Calculated properties

- InAl2SbAs2 (Imm2, orthorhombic): PET-OMat-S (machine-learned potential) elastic Debye temperature 277.9 K
- AuCu2Ti (F-43m, cubic): PBEsol formation energy -0.2 eV/atom
- La2YScO6 (P3m1, trigonal): PBEsol (remark: doubtful) mean electron effective mass 1.57 m_e
- MnRuAs (P-62m, hexagonal): PBEsol net magnetic moment 1.3 μB/atom; vs experiment: net moment 1.32 μB/atom (from the saturation magnetisation)